DFT results

compound & space group & system & method & remark & volume per atom [Å3/atom] & experiment \\
\hline
zinc-blende Si$_{0.5}$Ge$_{0.5}$ & - & - & PET-OMAD-S (machine-learned potential) & - & 21 & - \\
WTaS$_{8}$ & P422, No. 89 & - & PBE & - & 19 & - \\
In$_{2}$PBr & R3m, No. 160 & - & PET-OMAD-S+D3(BJ) (machine-learned potential) & - & 30 & - \\
Mo$_{2}$W & Fmmm, No. 69 & -2% [010] uniaxial strain & PBE & - & 16 & - \\
Cu$_{3}$Ni & R$\bar{3}$m, No. 166 & - & PBE & - & 12 & - \\
rock-salt AgCl & Fm-3m & +3% uniaxial strain along [001] & r2SCAN+D4 & - & 21 & unstrained AgCl (Fm-3m): volume 21.33 Å³/atom (diffraction) \\
WMoO6 & Cmcm & - & PBEsol & - & 14 & - \\
Sc4Al3N7 & R-3m & -4.5% biaxial strain in the (0001) plane & PBEsol & - & 9 & - \\
AuMg & R$\bar{3}$m, No. 166 & - & PBE & doubtful: it relaxed to a cell whose proportions differ from the given one's by over 8% & 20 & AuMg (Pm-3m): volume 17.48 Å³/atom (diffraction) \\
Pb$_{2}$LaRbO$_{6}$ & P4/mmm, No. 123 & - & MACE-MPA-0 (machine-learned potential) & - & 16 & - \\
Sn9Si7 & Cm & +1.2% biaxial strain in the (001) plane & LDA & - & 27 & - \\
CrErSb$_{3}$ & Pbcm, No. 57 & - & PBE & - & 24 & - \\